Simulation summary

Q: What does LDA give for In1 Lu1 N2 (P3m1)?
A: The volume is 15 Å³ per atom.

Task: estimate the PBE+D3(BJ) result for Pt1 Se4 Ta1 (C2/m) (at 1 GPa).
Answer: volume 21 Å³ per atom

Task: estimate the PET-OMat-S (machine-learned potential) result for Ni2InSb (Immm) (at 4 GPa).
Answer: volume 16 Å³ per atom

Task: estimate the EAM (force field) result for Ag1 Co2 Cu1 (P-6m2).
Answer: volume 13 Å³ per atom

Q: What does PBE+D3(BJ) give for SnPtS2Se2 (P3m1) (+1.2% uniaxial strain along [1-100])?
A: The volume is 22 Å³ per atom.

Q: What does PBEsol give for Cd3ZnSe3Te (P3m1)?
A: The volume is 28 Å³ per atom.

In experiments on Si (Fd-3m), the volume is 20.02 Å³/atom (diffraction).
Q: What does Tersoff (force field) give for Si?
A: The volume is 20 Å³ per atom.

Q: What does PET-OMat-S+D3(BJ) (machine-learned potential) give for N7 Sc4 Y3 (C2/m) ((001) in-plane biaxial strain of -2.4%)?
A: The volume is 12 Å³ per atom.

Q: What does LDA give for Br2 V1 (P-3m1) (remark: not the ground state)?
A: The volume is 23 Å³ per atom.

Task: estimate the PET-OMat-S (machine-learned potential) result for Al1 As3 Ga2 (Imm2) ((001) in-plane biaxial strain of +1.5%).
Answer: volume 24 Å³ per atom

Task: estimate the PET-MAD-S 1.6 (machine-learned potential) result for Al1 Au1 Mo2 O8 (P2).
Answer: volume 11 Å³ per atom

Q: What does PBEsol give for As4 Ca3 In2 (Pnnm) ((010) in-plane biaxial strain of +1.5%)?
A: The volume is 26 Å³ per atom.

In the lab, Nb (Im-3m) shows a volume of 17.98 Å³/atom (diffraction).
Task: estimate the GFN1-xTB (tight binding) result for Nb.
Answer: volume 19 Å³ per atom

Task: estimate the PET-OMat-S (machine-learned potential) result for Al1 As2 Ga1 (Cm).
Answer: volume 24 Å³ per atom

When AlSb (F-43m) is measured, the volume is 28.86 Å³/atom (diffraction).
Q: What does r2SCAN give for wurtzite AlSb (P63mc)?
A: The volume is 30 Å³ per atom.

Experimentally, unstrained Li2 Mn1 O2 (P-3m1) has a volume of 9.38 Å³/atom (diffraction).
Task: estimate the PBEsol result for Li2 Mn1 O2 (P-3m1) (uniaxial strain ∥ [0001]: +1%).
Answer: volume 9 Å³ per atom

Q: What does PBEsol give for Al1 Ga1 Ni8 Y2 (Cmmm) ((010) in-plane biaxial strain of +1%)?
A: The volume is 14 Å³ per atom.

Experiment gives unstrained O2 Zr1 (Pca21) a volume of 11.28 Å³/atom (diffraction).
Task: estimate the PET-OMAD-S (machine-learned potential) result for O2 Zr1 (Pca2_1) ((001) in-plane biaxial strain of +1%).
Answer: volume 11 Å³ per atom

Task: estimate the r2SCAN result for Hf2 Si4 Ta1 Ti1 (Pmmm) (at 12 GPa).
Answer: volume 15 Å³ per atom

Task: estimate the LDA result for Pb1 Se1 Te4 Zn4 (R3m).
Answer: volume 29 Å³ per atom

Task: estimate the LDA result for O10 Ta3 V1 (Pm) (at 9 GPa).
Answer: volume 12 Å³ per atom

Experimentally, Ga1 Ti2 (P63/mmc) has a volume of 16.15 Å³/atom (diffraction).
Q: What does PET-OMat-S (machine-learned potential) give for Ga1 Ti2 (P6_3/mmc)?
A: The volume is 16 Å³ per atom.

Q: What does PBEsol give for Hf1 N2 Ta1 (P-6m2) (at 2 GPa)?
A: The volume is 11 Å³ per atom.

Task: estimate the MACE-MPA-0 (machine-learned potential) result for C1 Mo4 N5 Ta2 (P3m1) ((0001) in-plane biaxial strain of -2%).
Answer: volume 10 Å³ per atom